DFT results

Crystal & Space group & System & experiment & Theory & Calculated E$_{g}$ [eV] \\
\hline
ordered Na$_{0.5}$Li$_{0.5}$S & P6$_{3}$/mmc, hexagonal & under biaxial strain of +1.5% in the (0001) plane & - & hybrid DFT (HSE06) & 2.12 \\
Rb$_{4}$PtPdF$_{12}$ & R$\bar{3}$m, rhombohedral & at a pressure of 6 GPa & - & HSE06@PBE & 3.74 \\
shandite-type Ni$_{3}$Sn$_{2}$S$_{2}$ & R$\bar{3}$m, rhombohedral & at a pressure of 10 GPa & Ni3Sn2S2 (R-3m) at ambient pressure: band gap 0 eV (metallic, no gap) & DFT-PBEsol & 0.00 \\
GeHf$_{3}$O$_{8}$ & P$\bar{4}$m2, tetragonal & - & - & HSE06@PBE & 6.13 \\
sodium bismuth disulfide & I4$_{1}$/amd, tetragonal & - & NaBiS2 (alloy, Fm-3m): band gap 1.4 eV (nanostructure, optical absorption) & HSE06@PBE & 1.16 \\
CdMnCl$_{4}$ & - & nanosheet, uniaxial strain of +1% in the sheet plane, transverse to the shortest primitive vector & - & PBE+U & 3.62 \\
YSc$_{2}$InN$_{4}$ & R$\bar{3}$m, rhombohedral & - & - & hybrid DFT (HSE06) & 1.72 \\
ZrSi$_{4}$C$_{5}$ & I$\bar{4}$, tetragonal & - & - & DFT-PBEsol & 1.74 \\
PbSiC$_{2}$ & P$\bar{4}$m2, tetragonal & - & - & GW (G0W0@LDA) & 1.50 \\
Hf2ZrTiO8 & C222 & - & - & GW (G0W0@PBEsol) & 4.91 \\
Pb$_{2}$TiHfO$_{6}$ & P4/mmm, tetragonal & - & - & DFT (r2SCAN) & 2.75 \\
arsenopyrite iron arsenide sulfide & - & - & band gap 0.78 eV & DFT-PBE & 0.80 \\
SnGe3O8 & C2/m & - & - & HSEsol & 2.62 \\
Mn$_{2}$AuGa & P4/mmm, tetragonal & - & - & DFT-PBEsol & 0.00 \\
CuGaW$_{2}$O$_{8}$ & P2, monoclinic & under biaxial strain of +3% in the (001) plane & - & HSE03 & 1.30 \\
KCrSe2 & R-3m & - & - & SCAN & 1.36 \\